We ran DFT (PBEsol) on TiNiCuIn [F-43m] and found that its elastic constant C44 is 82.89 GPa, its Poisson's ratio (Hill average) is 0.351, its longitudinal speed of sound in a polycrystal is 5.121 km/s, its transverse speed of sound in a polycrystal is 2.452 km/s and its elastic Debye temperature is 339.4 K.

When Na₃InP₂ [Ibam] (-2% (001) biaxial strain) is calculated with HSE06 hybrid DFT, the theoretical band gap is 1.58 eV. Experimentally, unstrained Na3InP2 (P21/c) has a band gap of 1.37 eV (powder, UV-Vis reflectance).

We ran LC-ωPBE on aluminum antimonide [P4₂/mnm] (-1% axial strain in the [110] direction) and found that its theoretical smallest direct gap is 5.340 eV, its energy relative to the unstrained cell is 0.906 meV/atom and its uniaxial stress, positive in tension is -0.581 GPa. In experiments on unstrained AlSb (F-43m), the smallest direct gap is 2.22 eV (300 K, optical).

We ran PET-OMat-S (machine-learned potential) on Rh₂ZnIn [P4/mmm] (+2% (110) biaxial strain) and found that its energy relative to the unstrained cell is 9.807 meV/atom and its mean in-plane stress, positive in tension is 4.876 GPa.

When Tl₂PdHgBr₆ [C2/m] (lattice parameters set to Tl₂PdHgCl₆ values) is calculated with DFT (PBEsol) (remark: doubtful), the mean electronic relative permittivity is 7.703 and the long-wavelength refractive index (mean over directions) is 2.776.

When ZrPt₂Cu [I4/mmm] is calculated with TM, the volume is 15.4 Å³/atom.

We ran Hartree-Fock+SOC on KRb₃Sr₄Bi₂As₂ [Imm2] and found that its energy of mixing from KRb3Sr4Bi4 and KRb3Sr4As4 in the I4mm structure is 7.892 meV/atom.

When HfZrSi [Ima2] is calculated with DFT-LDA, the density of states within about 0.4 eV of the Fermi level is 0.537 states/eV per atom.

When Pb₂Si₃ [R-3m] (lattice parameters set to Sn₂Si₃ values) is calculated with PBEsol+SOC, the density of states within about 0.2 eV of the Fermi level is 0.096 states/eV per atom.

When Ba₂Sb [I4/mmm] (-1.5% axial strain in the [110] direction) is calculated with r2SCAN meta-GGA, the mean transverse strain is 0.241 %.

When SrPd2In [P63/mmc] (-0.5% uniaxial strain along [11-20]) is calculated with PET-OMat-S (machine-learned potential), the lowest optical phonon at the zone centre (negative if imaginary) is 37.87 cm⁻¹.

We ran DFT-LDA on Mg₂CdZnTe₃Se [Pmm2] and found that its formation energy is -0.61 eV/atom.

We ran PET-OMat-S (machine-learned potential) on Ca₃Sn₂PbTe₆ [C2/m] and found that its formation energy is -0.99 eV/atom.

We ran rMS-RPBEl on CaMgPb [P4/nmm] (at 2 GPa) and found that its volume is 28.0 Å³/atom.

We ran r2SCAN meta-GGA on CuGaSiSe₄ [I-4] and found that its lowest optical phonon at the zone centre (negative if imaginary) is 73.88 cm⁻¹, its mean electronic relative permittivity is 7.473 and its long-wavelength refractive index (mean over directions) is 2.734.

We ran r2SCAN+SOC on ZrPd6Sb [P4/mmm] and found that its formation energy is -0.59 eV/atom.

We ran rVV10 on Ti₄Nb₄Se₃S [I4mm] and found that its density of states within about 0.4 eV of the Fermi level is 0.685 states/eV per atom, its shear modulus (Hill average) is 42.13 GPa, its Young's modulus (Hill average) is 104.8 GPa, its highest zone-centre vibration of the computed cell is 301.2 cm⁻¹, its energy of mixing from TiNbSe and TiNbS in the P4/nmm structure is 2.627 meV/atom and its Poisson's ratio (Hill average) is 0.244.

When half-Heusler LaPdBi is calculated with DFT-LDA, the volume is 26.1 Å³/atom.

When Li₁₂SbAs₃ [Pm-3m] is calculated with PET-OMat-S+D3(BJ) (machine-learned potential) (remark: doubtful), the mean lattice thermal conductivity at 300 K is 2.861 W/(m K) and the mean lattice thermal conductivity at 300 K with a single isotope of each element is 2.881 W/(m K).

When rutile germanium dioxide (-1% axial strain in the [110] direction) is calculated with DFT (PBEsol), the lowest optical phonon at the zone centre (negative if imaginary) is 149.7 cm⁻¹, the mean electronic relative permittivity is 4.387 and the long-wavelength refractive index (mean over directions) is 2.095. Experiment gives unstrained GeO2 (P42/mnm) an electronic permittivity of 4.1 (in the basal plane). Experiment gives unstrained GeO2 (crystalline, 6-coordinated Ge, P42/mnm) a refractive index of 2.016 (at 589 nm, mean over crystal directions if anisotropic).

When Sc₄GeSe₂Te [P2/m] is calculated with MACE-MPA-0 (machine-learned potential), the volume is 22.0 Å³/atom.

We ran r2SCAN+D3(BJ) on Hf₂TiS₆ [R-3] and found that its highest zone-centre vibration of the computed cell is 344.2 cm⁻¹.

We ran PET-OMat-S (machine-learned potential) on Cd₂Sn₂P₃Sb [C2] (+3% (010) biaxial strain) (remark: without LO-TO splitting) and found that its highest zone-center phonon is 291 cm-1.

When TaIr₂Cu [I4/mmm] is calculated with r2SCAN+SOC, the density of states within about 0.2 eV of the Fermi level is 0.522 states/eV per atom and the mean Fermi velocity is 5.015 10⁵ m/s.

When Zr4AuSnC2 [P-6m2] is calculated with BEEF-vdW, the density of states within about 0.2 eV of the Fermi level is 0.634 states/eV per atom.

When InGaTe [P3m1] is calculated with DFT (PBEsol) (remark: without LO-TO splitting), the highest zone-center phonon is 137 cm-1.

We ran r2SCAN+SOC on HfTaNb₄N₆ [P-6m2] and found that its theoretical band gap is 0.00 eV.

We ran DFT-LDA on BaSrCaRuO6 [I-4] and found that its magnetic moment is 0.17 μB/atom.

When BaTiP₂S₈ [P-3] is calculated with r2SCAN+D3(BJ)-ATM, the electron effective mass is 1.82 m_e.

When Ga₂Al₂BP₅ [R3m] (+0.5% (10-10) biaxial strain) is calculated with HSEsol, the theoretical band gap is 1.58 eV.

When Mn₂OSe [I-42d] is calculated with r2SCAN meta-GGA (remark: not the ground state), the lowest optical phonon at the zone centre (negative if imaginary) is 73.55 cm⁻¹.

When potassium niobate [R-3] is calculated with HSE06 hybrid DFT, the theoretical band gap is 5.50 eV.